Computed values

| Crystal | Symmetry | Functional | Volume [Å³ per atom] | measured |
|---|---|---|---|---|
| CsGeCl3 | P63mc | HSEsol | 34.6 | - |
| BiVO4 | I4/mcm | PBE | 13.1 | BiVO4 (Pbcn): volume = 13.51 Å³/atom (diffraction) |
| NaCdAs | P4/nmm | r2SCAN | 23.6 | NaCdAs (Pnma): volume = 22.71 Å³/atom (diffraction) |
| K2ZnSiO4 | I-4 | r2SCAN+U | 14.4 | - |